Simulation summary

We ran DFT-PBE on GaAl2P3 (space group P3m1) (in the unit cell of GaAl2As3) and found that its electron effective mass is 0.11 m_e.
We ran MS2 on MgCu3O4 (space group P-43m) (at 12 GPa) and found that its magnetic moment is 0.37 μB/atom.
We ran PBE+D3(BJ) on ScVSe2Te2 (space group P-6m2) (+2% equibiaxial strain in (0001), other strain components zero) and found that its magnetic moment is 0.15 μB/atom.
We ran DFT-PBE on YF3 (yttrium fluoride) (space group Pm-3m) (remark: doubtful; without LO-TO splitting) and found that its highest zone-center phonon is 406 cm-1. Experiment gives YF3 (Pnma) a highest zone-centre phonon of 514 cm⁻¹ (295 K, polarized Raman).
We ran revPBE on Ag6AlBi (space group Pmm2) (ε_[010] = +1.5%, uniaxial) and found that its density of states within about 0.2 eV of the Fermi level is 0.284 states/eV per atom.
When AsSbCl3I3 (space group P3) is calculated with r2SCAN+D3(BJ), the electron effective mass is 1.23 m_e.
We ran DFT (r2SCAN) on Bi (bismuth) (space group P4/nmm) (at 1.5 GPa) (remark: doubtful) and found that its density of states within about 0.2 eV of the Fermi level is 0.543 states/eV per atom and its mean Fermi velocity is 14.21 10⁵ m/s.
When GaAlNSb (space group R3m) is calculated with DFT-PBE, the volume is 19.8 Å³/atom.